Computed values

Crystal & Space group & Case & measured & Functional & Remark & Result \\
\hline
trigonal TiVMoN$_3$ & P3m1 & at 2 GPa & - & DFT (PBEsol) & - & theoretical E$_{gap}$ 0.00 eV \\
rhombohedral NbTi$_3$C$_4$ & R-3m & +2% biaxial strain in the (0001) plane, other dimensions held & - & DFT (PBE) & - & electronic DOS in a window of about ±0.2 eV centered on the Fermi energy 0.248 states/eV per atom \\
rhombohedral CuAlO$_2$ & R-3m & - & volume 10.04 Å³/atom (diffraction) & r²SCAN+D4 & - & atomic volume 9.1 Å3/atom \\
hexagonal HgZn$_2$S$_3$ & P6$_3$mc & - & - & Stillinger-Weber (force field) & without LO-TO splitting & ω$_{max}$(Γ) 456 cm^-1 \\
monoclinic ordered W$_{0.375}$Mo$_{0.625}$ & C2 & -2.4% biaxial strain in the (001) plane & - & r2SCAN meta-GGA & - & unit-cell parameter a 5.340 angstrom; lattice parameter b 17.44 angstrom; length of lattice vector c 2.797 angstrom; D$_{calc}$ 13.91 g/cm^3; mean nearest-neighbour distance 2.670 angstrom; d$_{min}$(W–first shell) 2.669 angstrom \\
SnSe & - & two-dimensional crystal, +1% biaxial strain in its plane & - & PW91 & - & ionization potential (IP) 4.57 eV \\
NaAlSi & P4/nmm & +1.5% uniaxial strain along [001] & unstrained NaAlSi (P4/nmm): band gap 0 eV (a metal, no gap) & r2SCAN meta-GGA & - & theoretical E$_{gap}$ 0.00 eV \\
rhombohedral ordered Na$_{0.5}$K$_{0.5}$Cl & R-3m & - & - & DFT (PBE) & without LO-TO splitting & ω$_{max}$(Γ) 178 cm^-1 \\
trigonal ordered Mg$_{0.375}$Cd$_{0.625}$ & P3m1 & -3% uniaxial strain along [1-100] & - & DFT (PBE) & doubtful: the k-mesh, or the interpolation on it, may be too coarse & electronic DOS in a window of about ±0.2 eV centered on the Fermi energy 0.318 states/eV per atom \\
rhombohedral ScCdInO$_4$ & R3m & - & - & SevenNet-0 (machine-learned potential) & - & B$_0$ 135 GPa \\
orthorhombic Ga$_2$AlAs$_3$ & Imm2 & +2% biaxial strain in the (001) plane & - & GW (G0W0 from PBE) & - & theoretical E$_{gap}$ 1.47 eV \\
AlSb & - & on the lattice of GaSb & unstrained AlSb (F-43m): shear modulus 31.9 GPa, C11 87.7 GPa (single crystal, 300 K), C12 44.2 GPa (single crystal, 298 K, adiabatic), C44 41.6 GPa (300 K); unstrained AlSb (zincblende, F-43m): Young's modulus 79.4 GPa (isotropic polycrystal average) & DFT (PBE) & - & Hill shear modulus 28.87 GPa; polycrystalline Young's modulus (Hill) 72.94 GPa; C$_{11}$ 78.34 GPa; C$_{12}$ 37.86 GPa; C$_{44}$ 36.63 GPa \\